Computed values

Within RPBE, NbFeSb [F-43m, no. 216] is found to have a bulk modulus of 157 GPa.
Within revPBE, monoclinic GaTe [C2/m, no. 12] (remark: it relaxed far from the starting structure) is found to have a highest phonon at Γ with LO-TO splitting of 264 cm⁻¹.
Experiment gives BaMnO3 (P63/mmc) a volume of 13.03 Å³/atom (diffraction). BaMnO3 [P63mc] was studied in RPBE, where its volume equals 14.6 Å³ per atom.
Measurements on Zn4Si2O7(OH)2·H2O (Imm2) find a volume of 11.46 Å³/atom (70 K, diffraction). Zn4Si2O7(OH)2·H2O [Imm2] was studied in PBE+D3, where its volume equals 11.7 Å³ per atom.
Measurements on CsF (Fm-3m) find a bulk modulus of 23.89 GPa (NaCl structure, 298 K, from single-crystal elastic constants). Within DFT (r2SCAN), rock-salt CsF [Fm-3m] is found to have a bulk modulus of 26 GPa.
9R-BaRuO3 [R-3m] was studied in DFT (LDA), where its spin moment of Ru equals 0.00 μB.
Within SCAN, MgAl2O4 spinel [Fd-3m, no. 227] is found to have a calculated band gap of 6.22 eV.
When K2Mg(CO3)2 (R-3m) is measured, the bulk modulus is 57 GPa (single crystal, synchrotron single-crystal XRD in a diamond-anvil cell). K2Mg(CO3)2 [R-3m] was studied in MS2, where its bulk modulus equals 61 GPa.
Experiment gives Ca5(PO4)3F (P63/m) a formation enthalpy of -13744 kJ/mol for Ca10(PO4)6F2 (apatite, 298.15 K). Ca5(PO4)3F [P63/m] was studied in DFT-PBE, where its energy of formation equals -2.99 eV per atom.
In the lab, V2O3 (R-3c) shows a bulk modulus of 173.5 GPa. Within AM05, rhombohedral V2O3 is found to have a bulk modulus of 250 GPa.
ferrosilite (FeSiO3) [Pbca, no. 61] was studied in r²SCAN+rVV10, where its spin moment of Fe equals 3.46 μB.
Ti2AlC MAX phase was studied in revTPSS, where its volume equals 13.7 Å³ per atom.
When LiSrBO3 (P21/c) is measured, the optical gap is 5.81 eV (powder, Gd-doped phosphor study, sol-gel, diffuse reflectance). Within PBE0, LiSrBO3 [P21/c, no. 14] is found to have a calculated band gap of 6.93 eV.
Experimentally, BaLa2ZnO5 (I4/mcm) has a volume of 15.38 Å³/atom (diffraction). BaLa2ZnO5 [I4/mcm, no. 140] was studied in HSEsol, where its volume equals 14.8 Å³ per atom.
In experiments on ZrSiO4 (I41/amd), the C33 is 489.3 GPa (zircon, single crystal, 298 K, nonmetamict), the C44 is 113.5 GPa (zircon, 293 K, resonant ultrasound spectroscopy) and the C66 is 48.5 GPa (zircon, single crystal, nonmetamict). Within HSEsol, zircon-type ZrSiO4 is found to have an elastic constant C33 of 510 GPa, an elastic constant C44 of 114 GPa and an elastic constant C66 of 49.3 GPa.
As measured, MoOCl2 (C2/m) has a = 12.721, b = 3.755, c = 6.524 Å (monoclinic NbOCl2-type layered, on the paper's own axes). Within r²SCAN+D3, MoOCl2 [C2/m] is found to have a lattice constant a of 12.913 Å, a lattice constant b of 3.757 Å, a lattice constant c of 6.522 Å and a cell angle β of 105.48 degrees.
In experiments on GaN (P63mc), a = 3.189, c = 5.185 Å (hexagonal). wurtzite GaN was studied in revPBE, where its lattice constant a equals 3.237 Å and its lattice constant c equals 5.271 Å.
GdSi [Pnma] was studied in r²SCAN0, where its energy of formation equals -0.84 eV per atom.
In experiments on NiS2 (Pa-3), the band gap is 0.3 eV (cubic pyrite, 300 K, optical studies). cubic NiS2 was studied in r²SCAN0, where its calculated band gap equals 3.93 eV.
Within vdW-DF-cx, rhombohedral CsGeBr3 [R3m] is found to have a calculated band gap of 0.75 eV.
When BaZrO3 (Pm-3m) is measured, the highest zone-centre phonon is 516 cm⁻¹ (cubic perovskite, single crystal, infrared reflectivity with Kramers-Kronig analysis). cubic perovskite BaZrO3 was studied in DFT (r2SCAN) (remark: without LO-TO splitting), where its top optical phonon equals 495 cm⁻¹.
Within vdW-DF2, CrSi [P213] is found to have a spin moment of Cr of 0.49 μB.
Zr2Ga [I4/mcm, no. 140] (on the r2SCAN structure) was studied in RPA, where its cohesive energy equals 5.38 eV per atom.
NaCrSi2O6 [C2/c] was studied in PBE+U, where its isotropic shear modulus equals 71.1 GPa, its isotropic Young's modulus equals 178 GPa, its isotropic Poisson's ratio equals 0.250, its elastic constant C11 equals 202 GPa, its elastic constant C12 equals 83.2 GPa and its elastic constant C13 equals 53.2 GPa.
In the lab, PbS (Fm-3m) shows a formation enthalpy of -100 kJ/mol (298 K). Within SCAN, galena (PbS) is found to have an energy of formation of -0.58 eV per atom.
As measured, Zn (P63/mmc) has a = 2.66 Å (hex). hcp Zn [P63/mmc, no. 194] was studied in PBE+D3, where its lattice constant a equals 2.625 Å and its lattice constant c equals 4.759 Å.
Measurements on BiOI (P4/nmm) find a volume of 24.16 Å³/atom (diffraction). Within PBE0, tetragonal BiOI [P4/nmm] is found to have a volume of 26.7 Å³ per atom.
In the lab, PtS (P42/mmc) shows a formation enthalpy of -81.6 kJ/mol (cooperite). cooperite (PtS) was studied in DFT-PBE, where its energy of formation equals -0.43 eV per atom.
Experimentally, CsSCN (Pnma) has a bulk modulus of 13.2 GPa (adiabatic). CsSCN [Pnma, no. 62] was studied in vdW-DF2, where its bulk modulus equals 15 GPa.
Within PBE0, m-LaVO4 is found to have a calculated least direct gap of 6.15 eV.
Within optB88-vdW, 1T-TiTe2 [P-3m1] is found to have a net moment of 0.00 μB per atom.
As measured, Na2MoO4 (Fd-3m) has a = 9.108 Å (spinel, 298 K). Na2MoO4 [Fd-3m] was studied in DFT-PBEsol, where its lattice constant a equals 9.087 Å.